Computed values

Crystal & Space group & System & Method & Remark & Result & experimental value \\
\hline
AgCu₇ & Fm3̄m, No. 225 & - & HSE06 & - & volume per atom 12.8 A^3/atom & - \\
In2O3 & C2/m & - & r2SCAN & - & theoretical energy band gap 1.18 eV & In2O3 (cubic, Ia-3): band gap 2.8 eV (direct) \\
Cd₂LuYP₂O₂ & P2/m, No. 10 & - & LDA & doubtful: it includes the strain energy of another functional's geometry & formation energy -1.84 eV atom⁻¹ & - \\
Al7Mn3 & P3m1 & - & PBEsol & - & DOS within ~0.2 eV of EF 0.690 states/eV per atom; spin polarisation near the Fermi level -5.40 %; largest atomic spin magnetic moment 1.728 μ_B & - \\
Al₃Zr₂Hf₂ & P6/mmm, No. 191 & -1% biaxial strain parallel to (0001) & PBEsol & - & volume per atom 18.8 A^3/atom & - \\
Pd₃MnHf₄ & P4/mmm, No. 123 & - & LDA (VWN) & - & DOS within ~0.2 eV of EF 0.811 states/eV per atom & - \\
Pt₃TaSe₈ & C2/m, No. 12 & pressure: 2 GPa & rVV10 & - & volume per atom 21.8 A^3/atom & - \\
Ni₅Pt₃Ge₃Si₅ & Cm, No. 8 & pressure: 6 GPa & HSE06 & - & volume per atom 13.1 A^3/atom & - \\
Al₃InP₃Sb & Pmm2, No. 25 & - & LDA & - & effective mass of electrons 0.30 m0 & - \\
chalcopyrite GaAgS₂ & I4̄2d, No. 122 & under biaxial strain of +1.6% in the (110) plane, other dimensions fixed & PET-OMat-S (machine-learned potential) & - & energy relative to the unstrained structure 4.611 meV atom⁻¹; average in-plane stress (tensile positive) 2.018 GPa & - \\
HfCo₂Si₂ & I4/mmm, No. 139 & ε_[110] = +2%, uniaxial & vdW-DF & - & DOS within ~0.2 eV of EF 0.566 states/eV per atom & - \\
VTi₂HfO₈ & C222, No. 21 & under biaxial strain of +1.6% in the (100) plane, other dimensions fixed & HSE06 & - & theoretical energy band gap 2.54 eV & - \\
Al₅Ga₂Sb₇ & R3m, No. 160 & under biaxial strain of +2% in the (0001) plane, other dimensions fixed & vdW-DF2 & - & theoretical energy band gap 0.16 eV & - \\
SnMo₂ZrTe₈ & P2/m, No. 10 & pressure: 4 GPa & rev-vdW-DF2 & - & DOS within ~0.4 eV of EF 0.636 states/eV per atom & - \\
CoRuCaO₆ & P3̄1m, No. 162 & cell parameters taken from SrRuCoO₆ & BEEF-vdW & - & magnetization M 0.19 μB/atom & - \\
SnHfO₄ & Pmn2₁, No. 31 & ε_[001] = +1%, uniaxial & LDA & - & energy relative to the unstrained structure 0.403 meV atom⁻¹; uniaxial stress σ (positive in tension) 1.091 GPa & - \\
C₂H₆S₂ & P2₁2₁2₁, No. 19 & - & HISS & - & theoretical energy band gap 5.93 eV & - \\
TiPtNi2Si4 & Pm & - & LDA & - & DOS within ~0.2 eV of EF 0.583 states/eV per atom & - \\
CoCsS₂ & R3m, No. 160 & - & HSE06 & - & theoretical direct gap Eg,dir 2.339 eV; isotropic shear modulus μ (Hill approximation) 43.72 GPa; Young's modulus (Voigt–Reuss–Hill average) 107.9 GPa; C11 144.4 GPa; C12 38.33 GPa; C13 27.98 GPa & - \\
Ga₂Rh₂ZrHfMg₂ & P4̄m2, No. 115 & ordered P4̄m2 structure with 33% unlike-atom pairs & HSE06 & - & DOS within ~0.4 eV of EF 0.292 states/eV per atom & - \\
Ni₅Si & Cmmm, No. 65 & in the ferromagnetic phase & PBEsol & - & volume per atom 10.3 A^3/atom & - \\
NbTiN₂ & R3̄m, No. 166 & cell parameters taken from TiVN₂ & PBEsol & - & DOS within ~0.2 eV of EF 0.358 states/eV per atom; mean carrier speed at the Fermi energy 8.254 10⁵ m/s & - \\
In₄ZnMgSe₈ & R3m, No. 160 & - & PET-OMat-S (machine-learned potential) & - & B0 50 GPa & - \\
Li2O & Pnma & +1.5% uniaxial strain along [001] & HSE06 & - & distance from oxygen to the furthest atom in its first coordination sphere 2.042 angstrom; strain averaged over the two transverse directions -0.240 % & - \\
Co₂SrO₃ & Cmmm, No. 65 & [001], [010] shear strain component = +2.25% & PBEsol & - & DOS within ~0.2 eV of EF 0.855 states/eV per atom; spin polarisation near the Fermi level -73.78 %; energy relative to the unstrained structure 0.491 meV atom⁻¹; shear stress 0.551 GPa & - \\
PbHgMg₄Se₄Te₂ & Cm, No. 8 & -3% biaxial strain parallel to (010) & CHGNet 0.3.0 (machine-learned potential) & - & energy relative to the unstrained structure 3.268 meV atom⁻¹; average in-plane stress (tensile positive) -0.515 GPa & - \\
C₄H₁₂CdI₂N₄O₄ & Fdd2, No. 43 & - & DD-r2SCANH & - & theoretical direct gap Eg,dir 6.545 eV & - \\
ZrGe₂ & P6/mmm, No. 191 & - & PBEsol & - & DOS within ~0.2 eV of EF 0.561 states/eV per atom; mean carrier speed at the Fermi energy 6.415 10⁵ m/s; E − E(P6222) 437.9 meV atom⁻¹ & - \\
Mg₂Pb₂S₃Se & R3m, No. 160 & - & MACE-MPA-0+D3(BJ) (machine-learned potential) & - & B0 63 GPa & - \\
A15 V3Si & Pm-3n & - & r2SCAN & - & volume per atom 12.8 A^3/atom & volume 13.03 Å³/atom (diffraction) \\
Mo₃W₄ & I4/mmm, No. 139 & - & EAM (force field) & - & isotropic shear modulus μ (Hill approximation) 140.9 GPa; Young's modulus (Voigt–Reuss–Hill average) 363.7 GPa; C11 484.7 GPa; C12 190.4 GPa; C13 192.5 GPa; C33 489.5 GPa & - \\
NiUSr₂O₆ & Fm3̄m, No. 225 & - & EV93 & - & theoretical energy band gap 0.76 eV & - \\